First-principles data

Task: estimate the B3LYP result for Sr2InNbO6 (P21/c).
Answer: volume per atom 13.7 Å³ per atom
Experiment gives Sr2InNbO6 (P21/c) a volume of 13.35 Å³/atom (diffraction).